According to HSE03, trigonal BaSi2 (space group P-3m1) has a density of states within about 0.2 eV of the Fermi level of 0.219 states/eV per atom and a mean Fermi velocity of 6.197 10⁵ m/s.
According to PET-OMAD-S+D3(BJ) (machine-learned potential), Mg$_2$Zn$_3$STe$_4$ (space group R3m) (remark: without LO-TO splitting) has a highest zone-center phonon of 327 cm-1.
According to r2SCAN, B3 magnesium oxide has a volume of 12 Å³/atom. Experiment gives MgO (Fm-3m) a volume of 9.35 Å³/atom (300 K, diffraction).
According to HSE06+D3, Se$_2$O (space group C2) has a calculated smallest direct gap of 2.839 eV.
At the r2SCAN+rVV10 level, Y6Co4NiPd (space group I4/mmm) (-2.4% uniaxial strain along [100]) shows a calculated band gap of 0.0 eV.
At the MS0 level, Zr2InN (space group R-3m) shows a formation energy of -1.1 eV/atom.
According to TM, Sc$_2$HfAu$_2$ (space group P$\bar{3}$m1) has a formation energy of -0.3 eV/atom.
According to HSEsol, TaIrRhNi (space group Pmmm) (constrained to the HfIrRhNi lattice) has a density of states within about 0.2 eV of the Fermi level of 0.186 states/eV per atom, a spin polarisation near the Fermi level of -44.62 % and a largest spin moment on one atom of 0.768 μB.
According to PBEsol, Hf$_2$Ti$_3$N$_4$ (space group P$\bar{3}$m1) has a formation energy of -1.7 eV/atom.
According to PET-MAD-S 1.6 (machine-learned potential), BaScAgTe$_2$Se (space group Cmcm) has a transverse speed of sound in a polycrystal of 2.041 km/s and an elastic Debye temperature of 220.1 K.
At the QSGW level, SrAl$_2$S$_4$ (strontium thioaluminate) (space group I422) (ε$_{biax}$ = +1.6% in the (110) plane, all other strains zero) shows a calculated smallest direct gap of 5.959 eV.
According to r2SCAN+rVV10, FrBiBr$_6$ (space group R$\bar{3}$) has a formation energy of -1.0 eV/atom.
According to PET-OMat-S (machine-learned potential), Y$_2$TeS (space group R3m) (remark: without LO-TO splitting) has a highest zone-center phonon of 293 cm-1.
At the HSE06 level, Mg$_3$Y$_2$La (space group P4/mmm) shows a formation energy of -0.1 eV/atom.
According to PBEsol+D3(BJ), NaCaCdSb (space group F$\bar{4}$3m) (constrained to the NaCaCdBi lattice) has a calculated smallest direct gap of 0.255 eV.
At the PBEsol0+SOC level, Zn2Si2PSb3 (space group C2) shows a calculated band gap of 1.8 eV.
According to rev-vdW-DF2, La$_2$Pd$_2$GaAs (space group P$\bar{6}$m2) has a volume of 23 Å³/atom.
At the PBEsol level, InAl$_4$P$_3$Bi$_2$ (space group R3m) (constrained to the InAl$_4$P$_3$Sb$_2$ lattice) shows a density of states within about 0.2 eV of the Fermi level of 0.093 states/eV per atom.
According to PET-OMAD-S (machine-learned potential), antiperovskite Ca3NBi (space group Pm-3m) has a volume of 23 Å³/atom. In the lab, it shows a volume of 23.36 Å³/atom (diffraction).
According to r2SCAN, SiGeO$_4$ (space group I4$_1$md) has a formation energy of -2.3 eV/atom.
At the SG4 level, ZnHgSnGeP$_4$ (space group I$\bar{4}$) shows an elastic Debye temperature of 315.8 K.
According to HSE06, V$_2$MoMn (space group P4/mmm) has a density of states within about 0.4 eV of the Fermi level of 0.513 states/eV per atom and a highest zone-centre vibration of the computed cell of 363.6 cm⁻¹.
According to r2SCAN+D3(BJ)-ATM, ordered Sr$_{0.5}$Ca$_{0.5}$YAu$_{2}$Zn$_{2}$ (space group C2/m) ((001) plane strained biaxially by +2.4%) has an energy relative to the unstrained cell of 8.021 meV/atom and a mean in-plane stress, positive in tension of 2.367 GPa.
At the r2SCAN level, FrTl$_2$Cl$_3$ (space group I4/mmm) shows a calculated band gap of 3.6 eV.
According to PBEsol, RbScSe$_2$ (space group R$\bar{3}$m) has a lowest optical phonon at the zone centre (negative if imaginary) of 77.17 cm⁻¹, a mean electronic relative permittivity of 6.734 and a long-wavelength refractive index (mean over directions) of 2.595.
At the PBEsol level, ScNiSi (space group P-62m) (on the lattice of ScNiAl) shows a resistivity from phonons at 300 K (in the basal plane) of 46.01 μΩ cm, a resistivity from phonons at 300 K (along c) of 21.09 μΩ cm, an electron-phonon coupling constant λ of 0.245 and an electrons' mean free path at 300 K of 7.482 nm.
According to HSE06, Ba2V3O9 (space group P21) (-1% biaxial strain in the (001) plane) has a magnetic moment of 0.1 μB/atom.
According to PBEsol, WAlO$_4$ (space group C2/m) has a calculated band gap of 1.1 eV.
At the r2SCAN+rVV10 level, ZrNbAl$_4$ (space group F$\bar{4}$3m) (+0.5% equibiaxial strain in (001)) shows a density of states within about 0.2 eV of the Fermi level of 0.362 states/eV per atom, an energy relative to the unstrained cell of 0.811 meV/atom and a mean in-plane stress, positive in tension of 1.558 GPa.
At the HSE06 level, CaHgI2 (space group R-3m) (+3% biaxial strain in the (11-20) plane) shows a calculated smallest direct gap of 4.204 eV.
According to HISS, Nb$_3$TaMo$_4$ (space group P4/mmm) has a volume of 16 Å³/atom.
According to LDA (VWN), Ti$_2$Co$_2$NiAl (space group P2/m) has a calculated band gap of 0.0 eV.